Calculated properties

antifluorite Rb$_2$Se (110), film thickness 11.5 Å | MACE-MPA-0 (machine-learned potential) | E$_{surf}$ 0.20 J/m^2
Li$_2$CdGeO$_4$ [C222$_1$, no. 20], neutral O vacancy (next to 1 Ge), 32 atoms/cell | GGA-PBE | maximum host-atom displacement 0.493 Å
MoCo, (101) film, about 8 Å thick ({111} on the underlying cubic axes) | GGA-PBEsol | calculated band gap 0.00 eV
rocksalt AlN (110), film thickness 17.2 Å | PBE0@PBE | calculated direct band gap 3.188 eV; vs experiment: AlN (F-43m): smallest direct gap 5.93 eV (film, spectroscopic ellipsometry)
quaternary Heusler VFeCoSi | GGA-PBE | net magnetization 0.49 Bohr magnetons per atom; vs experiment: VFeCoSi (alloy, Fm-3m): saturation moment per atom 0.525 μB (film, 10 K, saturation magnetisation)
Co4Pd [Immm], (010) surface, 3.5 Å film | GGA-PBE | E$_{surf}$ 2.13 J/m^2
CaF$_2$, (010) slab, slab thickness of about 8 Å | PBE0@PBE | calculated direct band gap 8.719 eV
CoCuAl$_3$ [P3m1, no. 156] | EAM (force field) | cell volume per atom 15.7 Å3/atom